DFT results

Q: What does DFT-PBEsol give for orthorhombic Pb₂IrO₃ (Immm, #71)?
A: The density of states within about 0.2 eV of the Fermi energy is 0.300 states/eV per atom.

Task: estimate the PET-OMAD-S (machine-learned potential) result for tetragonal ordered Mg₀.₂₅Cd₀.₇₅Te (I-42m, #121).
Answer: bulk modulus B0 38 GPa

Measurements on unstrained CuO (C2/c) find a volume of 10.13 Å³/atom (diffraction).
Q: What does DFT-r2SCAN give for cubic CuO (F-43m, #216) (-2.4% axial strain in the [110] direction)?
A: The atomic volume is 11 Å³/atom.

Task: estimate the PET-OMat-S+D3(BJ) (machine-learned potential) result for Li2HgGeS2Se2 (C2).
Answer: VRH shear modulus G 15.52 GPa, modulus of elasticity (Hill average) 41.45 GPa, νH 0.336, longitudinal sound speed in the polycrystalline material 3.632 km/s, polycrystalline shear wave velocity 1.807 km/s and Debye temperature (elastic) 214.7 K

Q: What does DFT-r2SCAN give for rhombohedral V₂CO (R3m, #160)?
A: The atomic volume is 9 Å³/atom.

Task: estimate the MACE-MPA-0+D3(BJ) (machine-learned potential) result for rhombohedral Zn₅S₂SeTe₂ (R3m, #160) (+1% axial strain in the [1-100] direction).
Answer: strain-induced change in total energy 0.426 meV/atom and uniaxial stress σ (positive in tension) 0.582 GPa

Q: What does SCAN give for tetragonal Sc₂ZrGaC (P4/mmm, #123) (remark: doubtful: it includes the strain energy of another functional's geometry)?
A: The formation enthalpy is -0.8 eV/atom.

Task: estimate the PET-MAD-S 1.6 (machine-learned potential) result for hexagonal Y₄SnN₂S (P-6m2, #187).
Answer: bulk modulus B0 102 GPa

Task: estimate the DFT-r2SCAN result for rhombohedral KBiSTe (R3m, #160).
Answer: frequency of the lowest Γ-point optical mode (negative values denote imaginary frequencies) 58.78 cm-1

Q: What does DFT-r2SCAN give for K2NiF4-type Ca₂SiO₄ (sheared by +4.5% between the [001] and [100] axes) (remark: without LO-TO splitting)?
A: The highest Γ-point phonon frequency is 742 cm-1.

Task: estimate the optB88-vdW result for HfSi2C3 (P3m1) (remark: doubtful).
Answer: average electron effective mass 0.68 m_e

Q: What does MS1 give for tetragonal Pt₂CuIn (P4/mmm, #123)?
A: The atomic volume is 15 Å³/atom.